{"formula": "rock salt InTe", "xc": "r²SCAN+SOC", "calculated E_g [eV]": 0.00, "measured": "InTe (tetragonal TlSe-type, I4/mcm): band gap = 0.4 eV (77 K, scanning tunnelling spectroscopy)"}
{"formula": "LiMg2AlO4", "sg": "I-42m, #121", "xc": "HSE06 hybrid DFT", "calculated E_g [eV]": 5.93}
{"formula": "Pb2Si3C4Ge", "sg": "R3m, #160", "case": "under 6 GPa pressure", "xc": "OFR2", "calculated E_g [eV]": 0.00}
{"formula": "TiRhAl2", "sg": "I4/mmm, #139", "case": "under 4.5 GPa pressure", "xc": "DFT-LDA", "calculated E_g [eV]": 0.00}